Calculated properties

DFT (LDA) gives V2InC in P63/mmc an electronic density of states near the Fermi level (within about 0.2 eV) of 0.600 states/eV per atom. DFT-PBEsol gives BaIrGe in P4/nmm (+3% biaxial strain in the (001) plane) an electronic density of states near the Fermi level (within about 0.2 eV) of 0.626 states/eV per atom and a mean in-plane normal stress in the tension-positive convention of 3.177 GPa. HSE12s gives Sr2GaO4 in I4/mmm, no. 139 (remark: doubtful: the average over energy may be far from the value at the Fermi level itself, and can even change the other way) an electronic density of states near the Fermi level (within about 0.2 eV) of 0.750 states/eV per atom. r2SCAN-L gives TaIrRhIn in I-4m2, no. 119 (on the lattice of ZrIrRhIn) an electronic density of states near the Fermi level (within about 0.2 eV) of 0.845 states/eV per atom and an average band velocity magnitude at EF of 2.300 10⁵ m/s. DFT-PBEsol gives Ru2CuAl in I4/mmm (on the lattice of Pt2CuAl) an electronic density of states near the Fermi level (within about 0.2 eV) of 1.515 states/eV per atom, an average band velocity magnitude at EF of 2.964 10⁵ m/s, an orientationally averaged unscreened plasma frequency of 5.755 eV, a Drude ħω_p (ab-plane component) of 5.929 eV, a Drude ħω_p (c-axis component) of 5.391 eV and an orientationally averaged ρλ figure of merit of 5.432 10⁻¹⁶ Ω m². DFT-PBEsol gives TiAl3-type Pd3In in I4/mmm, no. 139 (at 2.5 GPa) an electronic density of states near the Fermi level (within about 0.2 eV) of 0.429 states/eV per atom and an average band velocity magnitude at EF of 6.138 10⁵ m/s. DFT-PBEsol gives PtNi in R-3m (-1% biaxial strain in the (11-20) plane) an electronic density of states near the Fermi level (within about 0.2 eV) of 1.466 states/eV per atom, an average band velocity magnitude at EF of 3.342 10⁵ m/s, an electron spin polarization in an energy window around EF of -60.65 %, a largest atomic spin magnetic moment of 0.755 Bohr magnetons, a ΔE vs. the undeformed cell of 3.484 meV atom⁻¹ and a mean in-plane normal stress in the tension-positive convention of -4.322 GPa. When unstrained Ni0.5Pt0.5 (alloy, Fm-3m) is measured, the ordered moment is 0.28 μB (for Ni, magnetic diffuse neutron scattering). DFT-PBEsol predicts that TaVMoRu in P4mm (+1.5% biaxial strain in the (100) plane, other dimensions held) has an electronic density of states near the Fermi level (within about 0.2 eV) of 0.480 states/eV per atom, an average band velocity magnitude at EF of 3.562 10⁵ m/s, a ΔE vs. the undeformed cell of 12.29 meV atom⁻¹ and a mean in-plane normal stress in the tension-positive convention of 8.569 GPa. DFT (LDA) predicts that TaMo2 in Cmcm, no. 63 has an electronic density of states near the Fermi level (within about 0.2 eV) of 0.473 states/eV per atom. HSEsol predicts that YNiGa in P-6m2 has an electronic density of states near the Fermi level (within about 0.2 eV) of 0.566 states/eV per atom and an average band velocity magnitude at EF of 5.942 10⁵ m/s. DFT-PBEsol predicts that Zr2C in P-31m has an electronic density of states near the Fermi level (within about 0.2 eV) of 1.007 states/eV per atom. DFT-HSE06 predicts that SrAg2Ga in R-3m, no. 166 (-0.8% uniaxial strain along [1-100]) has an electronic density of states near the Fermi level (within about 0.2 eV) of 0.453 states/eV per atom, an average band velocity magnitude at EF of 7.345 10⁵ m/s, a ΔE vs. the undeformed cell of 0.560 meV atom⁻¹ and an applied uniaxial stress (σ > 0 for tension) of -0.943 GPa.